Calculated properties

At the DFT (LDA) level, MgCdZn4O6 in P3 (remark: doubtful: it includes the strain energy of another functional's geometry) shows an enthalpy of formation of -1.8 eV atom⁻¹.
At the PET-MAD-S 1.6 (machine-learned potential) level, In2Al4P3Sb3 in No. 156 ((0001) biaxial strain, ε = -2%) shows an energy relative to the unstrained structure of 8.090 meV per atom and an avg. in-plane stress (+ = tension) of -2.508 GPa.
According to DFT-PBEsol, CaSnZn2O4 in No. 25 has a volume of 16 A^3/atom.
At the DFT-r2SCAN level, NbAg in No. 129 shows an enthalpy of formation of 0.3 eV atom⁻¹.
According to GLLB-SC, CsCdCoH6 in P312 (at 3 GPa) has a hole effective mass (harmonic mean over directions) of 1.914 m0.
At the GW (G₀W₀@PBE) level, Rb2Pt3S4 in No. 69 ((001) biaxial strain, ε = -3%) shows a computed smallest valence-to-conduction band gap at the same k-point of 2.401 eV.
According to HSE06+D3(BJ), alpha-nitrogen in No. 205 has a computed smallest valence-to-conduction band gap at the same k-point of 9.474 eV. Experiment gives N2 (Pa-3) an optical gap of 8.5 eV (film, 6 K, VUV absorption).
At the HSE06+D3 level, C6Cl2N4S2 in No. 14 shows a minimum first-shell distance around S of 1.578 angstrom and a maximum first-shell bond length around sulfur of 1.581 angstrom.
According to SevenNet-0 (machine-learned potential), Cu2Cr3VS8 in No. 166 has a bulk modulus B of 96 GPa.
According to DFT-PBEsol, Ti2Co2Ag in No. 127 has an enthalpy of formation of -0.3 eV atom⁻¹.
According to DFT (LDA), MgSnSeTe in P63mc has a computed band gap Eg of 0.7 eV.
According to MACE-MPA-0 (machine-learned potential), Cd4HgSe2Te3 in R3m (+1.2% uniaxial strain along [11-20]) has a volume of 34 A^3/atom.
According to rVV10, HfNbSe3Te in Pm has a D(E) averaged from about 0.4 eV below to about 0.4 eV above EF of 0.525 states/eV per atom.
According to DFT-r2SCAN, Nb2V3Fe in No. 166 ((0001) biaxial strain, ε = -0.8%) has a cell length a of 4.987 angstrom, a unit cell dimension c of 12.01 angstrom, a density ρ of 7.597 g cm⁻³, an average nearest-neighbor distance of 2.601 angstrom, a minimum first-shell distance around V of 2.466 angstrom and a maximum first-shell bond length around vanadium of 2.494 angstrom.
At the DFT-HSE06 level, Sc2Zr3Co2 in No. 12 (at 3 GPa) shows a volume of 19 A^3/atom.
At the DFT-PBEsol level, SrCuO2 in Cmmm shows a bulk modulus B of 113 GPa.
At the mTASK level, C2Cl4N3P in No. 63 shows a hole effective mass (harmonic mean over directions) of 2.207 m0.
According to rMS-RPBEl, BaSb3 in No. 14 has a hole effective mass (harmonic mean over directions) of 0.419 m0 and an optical transition energy (median) of 2.109 eV.
According to DFT-PBEsol, Au5Cu4Bi in No. 156 has an enthalpy of formation of 0.1 eV atom⁻¹.
At the DFT-r2SCAN level, TiMnFe2Ir2Al2 in No. 82 (remark: doubtful: the cells may be in different spin or electronic states, so their differences needn't come from the stated change) shows a D(E) averaged from about 0.4 eV below to about 0.4 eV above EF of 0.568 states/eV per atom and a spin polarisation in the vicinity of the Fermi level of -17.15 %.
According to DFT-PBEsol, TaW7 in No. 71 has a wavenumber of the lowest-lying optical phonon at the Brillouin zone centre (negative if imaginary) of 98.33 1/cm.
According to PET-MAD-S 1.6 (machine-learned potential), Zr5Se4 in No. 87 (under uniaxial strain of +2% in the [110] direction) has a volume of 23 A^3/atom.
According to HSE06+D3, C3H12GaN in No. 160 (at 8 GPa) has a computed smallest valence-to-conduction band gap at the same k-point of 6.856 eV.
At the DFT-r2SCAN level, Hf4VRuN4 in No. 8 shows a volume of 12 A^3/atom.
According to DFT-PBEsol, ZrPt6Ag in No. 123 (+2.4% equibiaxial strain in (001), other strain components zero) has a D(E) averaged from about 0.2 eV below to about 0.2 eV above EF of 0.922 states/eV per atom, an energy relative to the unstrained structure of 27.23 meV per atom and an avg. in-plane stress (+ = tension) of 10.88 GPa.
At the DFT-PBEsol level, Co3PdNi2 in P2/m shows a volume of 11 A^3/atom.
According to PET-OMat-S (machine-learned potential), LaCoAl6 in No. 123 has an elastic stiffness coefficient c44 of 57.21 GPa, a polycrystalline Poisson's ratio ν (Hill average) of 0.236, a longitudinal wave speed cL in a polycrystal of 6.208 km s⁻¹, a transverse sound velocity vt of the polycrystalline aggregate of 3.650 km s⁻¹ and a ΘD (elastic) of 453.6 K.
According to DFT-PBEsol, Cu2PbS3 in Cc has an enthalpy of formation of -0.3 eV atom⁻¹.
At the DFT (LDA) level, La2Sc4Bi2S in No. 8 (remark: doubtful: it includes the strain energy of another functional's geometry) shows an enthalpy of formation of -0.8 eV atom⁻¹.
At the DFT-PBEsol level, VMoIr10 in No. 44 shows a D(E) averaged from about 0.4 eV below to about 0.4 eV above EF of 0.834 states/eV per atom.
According to DFT-r2SCAN, Sr2FeTaO6 in P4/mmm (+2% biaxial strain in the (001) plane) has a strain perpendicular to the (001) plane of -1.425 %.
At the B3PW91 level, silver aluminum disulfide (AgAlS2) in No. 156 (+1% [11-20] uniaxial strain, lateral dimensions fixed) shows a computed smallest valence-to-conduction band gap at the same k-point of 3.193 eV. Measurements on unstrained AgAlS2 (I-42d) find a band gap of 3.13 eV (single crystal, room-temperature gap).